Calculations on C11b Ti2Pd ((001) in-plane biaxial strain of -1.5%) with MEAM (force field) (remark: doubtful: it relaxed to a cell whose proportions differ from the given one's by over 8%) yield an atomic volume of 16.0 A^3/atom. Experiment gives unstrained Ti2Pd (I4/mmm) a volume of 16.00 Å³/atom (diffraction).

With PET-MAD-S 1.6 (machine-learned potential), we obtain for the potassium lanthanum oxide KLaO2 (space group R-3m) an atomic volume of 18.5 A^3/atom. As measured, KLaO2 (R-3m) has a volume of 18.49 Å³/atom (diffraction).

Calculations on the mercury hydride HgH2 (space group P42/mnm) with r2SCAN yield an atomic volume of 16.2 A^3/atom.

With PET-OMAD-S (machine-learned potential), we obtain for hexagonal close-packed Re ((0001) in-plane biaxial strain of -2.4%) an atomic volume of 14.2 A^3/atom. Measurements on unstrained Re (P63/mmc) find a volume of 14.71 Å³/atom (diffraction).

With rev-vdW-DF2, we obtain for rock-salt SrTe (space group Fm-3m) an atomic volume of 37.4 A^3/atom.

Calculations on calcite CaCO3 (space group R-3c) (at 10 GPa) with PBEsol yield an atomic volume of 11.0 A^3/atom. In the lab, CaCO3 (R-3c) at ambient pressure shows a volume of 12.20 Å³/atom (diffraction).

Calculations on BGaAs2 (space group P-4m2) with PBE yield an atomic volume of 18.6 A^3/atom.

Calculations on the titanium germanide TiGe3 (space group I4/mmm) with r2SCAN yield an atomic volume of 16.9 A^3/atom.

Calculations on ZnTe (space group F-43m) (+1.5% biaxial strain in the (001) plane) with Stillinger-Weber (force field) yield an atomic volume of 28.8 A^3/atom. In experiments on unstrained ZnTe (F-43m), the volume is 28.22 Å³/atom (diffraction).

Calculations on intermetallic VW (space group Pm-3m) with PBEsol yield an atomic volume of 14.2 A^3/atom.

With MACE-MPA-0 (machine-learned potential), we obtain for rock-salt TiC (space group Fm-3m) (-1.2% biaxial strain in the (001) plane) an atomic volume of 10.0 A^3/atom. In the lab, unstrained TiC (Fm-3m) shows a volume of 10.13 Å³/atom (diffraction).

With PBEsol, we obtain for the titanium niobium boride TiNbB (space group P3m1) an atomic volume of 14.0 A^3/atom.

With rev-vdW-DF2, we obtain for Na2HgO2 (space group I4/mmm) (at 5 GPa) an atomic volume of 14.2 A^3/atom. In experiments on Na2HgO2 (I4/mmm) at ambient pressure, the volume is 15.49 Å³/atom (diffraction).

Calculations on wurtzite CdSe with PBEsol yield an atomic volume of 28.2 A^3/atom. Measurements on CdSe (P63mc) find a volume of 28.05 Å³/atom (diffraction).

With SCAN, we obtain for the lead sulfide PbS (space group P63/mmc) an atomic volume of 32.1 A^3/atom. In experiments on PbS (Fm-3m), the volume is 25.98 Å³/atom (200 K, diffraction).

Calculations on half-Heusler LiAlSi ((110) in-plane biaxial strain of +1%) with PBEsol+D3(BJ) yield an atomic volume of 16.8 A^3/atom. In experiments on unstrained LiAlSi (F-43m), the volume is 17.38 Å³/atom (diffraction).

With LAK, we obtain for Ti (space group P6/mmm) (at 12 GPa) an atomic volume of 16.3 A^3/atom. Measurements on Ti (P63/mmc) at ambient pressure find a volume of 17.66 Å³/atom (diffraction).

With LAK, we obtain for CuAu-ordered In0.5Ga0.5P ((001) in-plane biaxial strain of +3%) an atomic volume of 24.4 A^3/atom.

With revTPSS, we obtain for ordered NbFeSb0.5As0.5 (space group P-4m2) an atomic volume of 16.2 A^3/atom.

With PBEsol, we obtain for ordered WGe0.5Si0.5 (space group P-6m2) an atomic volume of 15.1 A^3/atom.

Calculations on Ga1 H1 Si1 Sr1 (space group P3m1) ((0001) in-plane biaxial strain of -1%) with r2SCAN+D3(BJ) yield an atomic volume of 18.2 A^3/atom. As measured, unstrained Ga1 H1 Si1 Sr1 (P3m1) has a volume of 19.00 Å³/atom (diffraction).

Calculations on CsCl-type TiRu (at 9 GPa) with PBE yield an atomic volume of 14.1 A^3/atom. Experimentally, TiRu (Pm-3m) at ambient pressure has a volume of 14.47 Å³/atom (diffraction).

Calculations on CuAu-I Ga0.5Al0.5As with LDA yield an atomic volume of 22.4 A^3/atom.

With r2SCAN, we obtain for ZnSe (space group P63/mmc) an atomic volume of 19.0 A^3/atom. Measurements on ZnSe (F-43m) find a volume of 22.76 Å³/atom (diffraction).

Calculations on intermetallic W7Ta (space group Pm-3) with PBEsol yield an atomic volume of 16.2 A^3/atom.

Calculations on the copper mercury iodide Cu2HgI4 (space group P-42m) with r2SCAN yield an atomic volume of 33.6 A^3/atom. In the lab, it shows a volume of 32.40 Å³/atom (diffraction).

Calculations on zinc-blende GaAs (space group F-43m) (at 2 GPa) with Tersoff (force field) yield an atomic volume of 22.0 A^3/atom. Measurements on GaAs (F-43m) at ambient pressure find a volume of 22.59 Å³/atom (diffraction).

With WC, we obtain for ordered AlSb0.5P0.5 (space group P-4m2) an atomic volume of 24.8 A^3/atom.

With optB88-vdW, we obtain for rock-salt HfN (space group Fm-3m) ((001) in-plane biaxial strain of +3%) an atomic volume of 12.3 A^3/atom. In experiments on unstrained HfN (Fm-3m), the volume is 11.53 Å³/atom (diffraction).

With PBE+D4, we obtain for the potassium silver chloride KAgCl2 (space group P4/mmm) an atomic volume of 25.8 A^3/atom.

With PET-OMat-S (machine-learned potential), we obtain for the tantalum niobium molybdenum carbide TaNbMoC2 (space group R3m) an atomic volume of 12.5 A^3/atom.

With AM05, we obtain for α-MgH2 an atomic volume of 10.2 A^3/atom. In experiments on it, the volume is 10.27 Å³/atom (diffraction).